{"compound": "lead zirconium oxide", "space_group": "No. 62", "expt.": "PbZrO3 (Pbam): volume 14.27 Å³/atom (100 K, diffraction)", "method": "SevenNet-l3i5 (machine-learned potential)", "mean atomic volume [Å³/atom]": 14.6}
{"compound": "W6RhPt", "space_group": "P4/mmm", "system": "-2% biaxial strain in the (001) plane", "method": "DFT (PBEsol)", "mean atomic volume [Å³/atom]": 15.1}
{"compound": "AgCuBr₂", "space_group": "No. 156", "system": "+1% biaxial strain in the (0001) plane", "method": "DFT (PBE)", "mean atomic volume [Å³/atom]": 27.3}
{"compound": "MgZnO₂", "space_group": "No. 122", "system": "+1% biaxial strain in the (100) plane", "method": "MACE-MPA-0 (machine-learned potential)", "mean atomic volume [Å³/atom]": 12.3}
{"compound": "Cu3Ni", "space_group": "I4/mmm", "method": "r2SCAN meta-GGA", "mean atomic volume [Å³/atom]": 11.2}
{"compound": "MnCoB₂", "space_group": "No. 31", "method": "PET-OMat-S (machine-learned potential)", "mean atomic volume [Å³/atom]": 8.1}
{"compound": "Fe2CoPt", "space_group": "Amm2", "system": "-1.5% uniaxial strain along [001]", "method": "EAM (force field)", "mean atomic volume [Å³/atom]": 11.9}
{"compound": "La₂FeAlO₆", "space_group": "No. 123", "method": "SevenNet-0 (machine-learned potential)", "mean atomic volume [Å³/atom]": 11.7}
{"compound": "HfTiI₈", "space_group": "No. 3", "system": "+1% uniaxial strain along [100]", "method": "PBE+D3(BJ)", "mean atomic volume [Å³/atom]": 38.2}
{"compound": "RuCo₂NiSi₈", "space_group": "No. 160", "system": "-1.5% uniaxial strain along [11-20]", "method": "r2SCAN meta-GGA", "mean atomic volume [Å³/atom]": 13.1}
{"compound": "ZrSnSe4", "space_group": "P-3m1", "method": "PBE+D3(BJ)", "mean atomic volume [Å³/atom]": 25.0}
{"compound": "HfTiSi₄", "space_group": "No. 38", "system": "-3% biaxial strain in the (001) plane", "method": "PET-OMat-S (machine-learned potential)", "mean atomic volume [Å³/atom]": 14.9}
{"compound": "Bi₂Sb₄Se₂Te₇", "space_group": "No. 12", "system": "+1.6% uniaxial strain along [010]", "method": "PBE+D3(BJ)", "mean atomic volume [Å³/atom]": 31.0}
{"compound": "Sr₃HfTi₂O₉", "space_group": "No. 123", "system": "-0.5% biaxial strain in the (100) plane", "method": "r2SCAN meta-GGA", "mean atomic volume [Å³/atom]": 12.6}
{"compound": "strontium zincate", "space_group": "No. 156", "system": "at 0.5 GPa", "expt.": "SrZnO2 (Pnma) at ambient pressure: volume 13.90 Å³/atom (diffraction)", "method": "PET-OMAD-S (machine-learned potential)", "mean atomic volume [Å³/atom]": 16.1}
{"compound": "ScAgSTe", "space_group": "No. 25", "method": "AM05", "mean atomic volume [Å³/atom]": 22.6}
{"compound": "TiVO₄", "space_group": "No. 14", "system": "-0.5% biaxial strain in the (001) plane", "method": "PET-OMat-S (machine-learned potential)", "mean atomic volume [Å³/atom]": 10.4}
{"compound": "In₃Ga₅N₈", "space_group": "No. 156", "method": "r2SCAN meta-GGA", "mean atomic volume [Å³/atom]": 13.0}
{"compound": "Co₃NiSi₈", "space_group": "No. 65", "method": "PET-MAD-S 1.6 (machine-learned potential)", "mean atomic volume [Å³/atom]": 12.5}
{"compound": "Ir₂Ni₂GeSi", "space_group": "No. 156", "method": "DFT (PBE)", "mean atomic volume [Å³/atom]": 13.2}
{"compound": "Nb₂CSi", "space_group": "No. 59", "system": "at 4 GPa", "method": "r2SCAN meta-GGA", "mean atomic volume [Å³/atom]": 13.9}
{"compound": "lead(II) tellurite", "space_group": "No. 11", "expt.": "PbTeO3 (C2/c): volume 17.46 Å³/atom (295 K, diffraction)", "method": "r2SCAN meta-GGA", "mean atomic volume [Å³/atom]": 17.7}
{"compound": "lead(II) selenite", "space_group": "No. 11", "system": "+0.5% uniaxial strain along [100]", "expt.": "unstrained PbSeO3 (P21/m): volume 16.00 Å³/atom (diffraction)", "method": "rev-vdW-DF2", "mean atomic volume [Å³/atom]": 16.0}
{"compound": "CaPb2Zr3O9", "space_group": "Amm2", "method": "MACE-MPA-0 (machine-learned potential)", "mean atomic volume [Å³/atom]": 15.1}